Formula, Symmetry, System, Theory, Result, measured
CrWN2, "P-6m2, no. 187", -1% biaxial strain in the (0001) plane, revPBE, density of states within about 0.2 eV of the Fermi level 0.743 states/eV per atom; mean Fermi velocity 3.098 10⁵ m/s; spin polarisation near the Fermi level 33.45 %; largest spin moment on one atom 0.883 μB, -
cubic perovskite lead metastannate, "Pm-3m, no. 221", -, PW91, volume 13.9 Å³/atom, PbSnO3 (Fd-3m): volume 15.39 Å³/atom (diffraction)